Simulation summary

1. mercury monobromide (HgBr) [I4/mmm]: MACE-MPA-0+D3(BJ) (machine-learned potential) volume 31.6 A^3/atom [experiment: volume = 30.00 Å³/atom (diffraction)]
2. Ta2O5 [Pmmn], on the lattice of V2O5: BLYP (remark: doubtful: it relaxed to a cell whose proportions differ from the given one's by over 8%) effective mass of electrons 1.33 m_0
3. ordered Sn0.5Ge0.5 [P3m1], (0001) biaxial strain, ε = +1%: GFN1-xTB (tight binding) volume 28.9 A^3/atom
4. bismuth vanadium tetraoxide (BiVO4) [P2/m]: DFT (PBE) bulk elastic modulus 147 GPa [experiment: BiVO4 (C2/c): bulk modulus = 150 GPa]
5. AlGaHg2O4 [P-3m1]: DFT (PBE) E_f -1.46 eV atom⁻¹
6. Ga2NBr [R3m], P = 1 GPa: DFT (PBEsol) volume 18.7 A^3/atom
7. rock-salt aluminum monophosphide: MACE-MPA-0 (machine-learned potential) Debye characteristic temperature from elastic data 545.0 K [experiment: AlP (F-43m): Debye temperature = 687 K (300 K)]
8. ordered In0.5Al0.5N [P3m1]: DFT (PBEsol) a 3.314 angstrom, lattice constant c 10.85 angstrom, crystal density 5.463 g/cm^3, average nearest-neighbour interatomic distance 1.972 angstrom
9. Bi2Mg2Ba [P-3m1]: PBE+D3(BJ) E_f -0.62 eV atom⁻¹
10. PbGe11 [P3m1]: GFN1-xTB (tight binding) stiffness matrix element C33 114.2 GPa, stiffness matrix element C44 23.10 GPa, Voigt-Reuss-Hill Poisson ratio ν_VRH 0.327, isotropic aggregate VP 4.233 km/s, vt (polycrystal) 2.146 km/s, Debye characteristic temperature from elastic data 243.2 K
11. Al4C2Ge [R3m], P = 16 GPa: DFT-LDA calculated electronic band gap 0.00 eV
12. ordered Sn0.25Si0.75 [R3m], uniaxially strained by -3% along [0001]: PBEsol0 (remark: doubtful: it includes the strain energy of another functional's geometry) total energy per atom referenced to zero strain 10.04 meV/atom
13. GaPO4 [C2221]: mBJ calculated minimum direct band gap 7.641 eV [experiment: GaPO4 (P3121): band gap = 7.1 eV]
14. AuNiSi4 [P4/mmm]: DFT (PBEsol) N(E) within ~0.2 eV of EF 0.379 states/eV per atom
15. FeMoTi2 [P2/m], uniaxially strained by -1% along [001]: DFT (PBE) net magnetic moment μ 0.09 μ_B/atom
16. PtCoNi2Si4 [Pm], +0.8% uniaxial strain along [010]: GFN1-xTB (tight binding) (remark: doubtful: it relaxed to a cell whose proportions differ from the given one's by over 8%) volume 14.0 A^3/atom
17. Ru2CaPbO6 [I-42m]: DFT (PBEsol) net magnetic moment μ 0.21 μ_B/atom
18. RuLaSrBaO6 [R3]: HSE06@PBE calculated electronic band gap 2.29 eV
19. ordered Hf0.75Ti0.25O2 [Immm], +2.25% biaxial strain parallel to (001), zero out-of-plane strain: DFT (PBEsol) (remark: doubtful) effective mass of electrons 1.48 m_0
20. orthorhombic barium dichloride, +1.5% biaxial strain parallel to (100), zero out-of-plane strain: DFT (PBEsol) average nearest-neighbour interatomic distance 3.117 angstrom, minimum first-shell coordination distance d_min of Ba 3.086 angstrom, maximum distance from Ba to its first-shell neighbors 3.628 angstrom
21. Cd3In2SiO8 [Cm], +1% biaxial strain in the (100) plane: DFT (PBE) total energy per atom referenced to zero strain 1.075 meV/atom, avg. in-plane stress (+ = tension) 1.427 GPa
22. Co3Fe3Si2 [R3m], (0001) biaxial strain, ε = -3%: DFT (PBEsol) (remark: doubtful) N(E) within ~0.2 eV of EF 0.513 states/eV per atom, spin polarisation near the Fermi level -15.84 %
23. NbWS4 [P-6m2], (0001) biaxial strain, ε = +0.5%: PBE+D3(BJ) volume 18.2 A^3/atom
24. ReNb3S4Se4 [P3m1], (0001) biaxial strain, ε = +1%: GFN1-xTB (tight binding) (remark: doubtful: it relaxed to a cell whose proportions differ from the given one's by over 8%) volume 17.3 A^3/atom